Simulation summary

Compound & Symmetry & Case & observed & Theory & Volume per atom [Å³ per atom] \\
\hline
monoclinic Cu$_2$Lu$_2$STe$_3$ & C2, monoclinic & - & - & PBEsol & 24 \\
rhombohedral KNa$_2$Au$_3$SbAs & R3m, rhombohedral & - & - & LDA & 23 \\
monoclinic InAl$_2$P$_2$Sb & Cm, monoclinic & - & - & PBEsol & 25 \\
double perovskite Ba2CdWO6 & - & - & - & PBEsol & 14 \\
In4Al2NSb2As3 & Pm & - & - & PET-OMat-S (machine-learned potential) & 27 \\
Ga4Se3S5 & P1 & -1.2% biaxial strain in the (001) plane & - & PBEsol & 22 \\
rhombohedral KSnSb & R3m, rhombohedral & - & KSnSb (P63mc): volume 35.89 Å³/atom (diffraction) & PET-OMat-S+D3(BJ) (machine-learned potential) & 36 \\
orthorhombic BaAgAsO$_4$ & Cmcm, orthorhombic & - & - & r2SCAN+D3(BJ)-ATM & 17 \\